DFT results

crystal; space group; system; functional; remark; result; measured
GaBN2; P-6m2; at 4 GPa; TASK; -; electron effective mass m* 0.54 m0; -
SeSn₃Te₆Zn₄; C2/m, #12; -; PBEsol; -; ΔHf -0.22 eV per atom; -
Cd₂MgTe₆Zn₃; P3m1, #156; -; SevenNet-l3i5 (machine-learned potential); -; bulk modulus B 38 GPa; -
AuCs₂CuI₆; I4/mmm, #139; -; CAM-B3LYP; -; calculated bandgap 3.89 eV; -
Fe₃N₂; I4/mmm, #139; collinear AFM, moments changing sign from one (100) plane to the next; MS-B86bl; -; magnetization M 0.00 μB per atom; -
Al₃CeIn₅Pd₂; Cm, #8; under biaxial strain of +1.5% in the (100) plane; r2SCAN; -; calculated bandgap 0.00 eV; -
AgBa₂O₄Y; P4/mmm, #123; pressure: 10 GPa; HSEsol; -; cell volume per atom 17.8 Å^3/atom; -
BaO₃Ta; Pm3̄m, #221; -; WC; -; "ν (Hill average) 0.275; speed of sound (longitudinal, polycrystalline) 6.119 km/s; S-wave velocity of the polycrystalline material 3.409 km/s; Debye characteristic temperature from elastic data 474.0 K"; -
O₃Sc₈Te; I4mm, #107; -; r2SCAN; -; ΔHf -1.69 eV per atom; -
AsCa₂SbZn; Cmc2₁, #36; -; r2SCAN; -; calculated smallest direct gap 1.078 eV; -
Cl₆In₂MgPb; R3̄, #148; -; MACE-MPA-0 (machine-learned potential); -; "Hill shear modulus 7.72 GPa; isotropic Young's modulus in the Voigt–Reuss–Hill (VRH) scheme 20.74 GPa; elastic modulus C11 33.54 GPa; elastic modulus C12 20.41 GPa; elastic modulus C13 16.00 GPa; elastic modulus C33 28.55 GPa"; -
B₂O₆PbSr; R3̄, #148; under biaxial strain of -1.5% in the (0001) plane; HSE06; -; "a-axis lattice constant 4.948 Å; lattice parameter c 17.64 Å; volumetric mass density 5.493 g/cc; mean NN distance 1.564 Å; shortest O–X distance (X in the first shell) 1.372 Å; d_max from O to its first coordination shell 1.372 Å"; -
CoTi₂; I4/mmm, #139; -; HSE06; -; calculated bandgap 0.00 eV; CoTi2 (Fd-3m): band gap 0 eV (a metal, no gap)
CoFe; Cmme; -; MACE-MPA-0 (machine-learned potential); -; cell volume per atom 11.6 Å^3/atom; CoFe (Pm-3m): volume 11.66 Å³/atom (diffraction)
Sn3Si3N8; C2; +1% uniaxial strain along [001]; r2SCAN; doubtful; mh* (harmonic average over directions) 1.545 m0; -
H₄MgRb₂; I4/mmm, #139; -; r2SCAN; -; cell volume per atom 17.3 Å^3/atom; -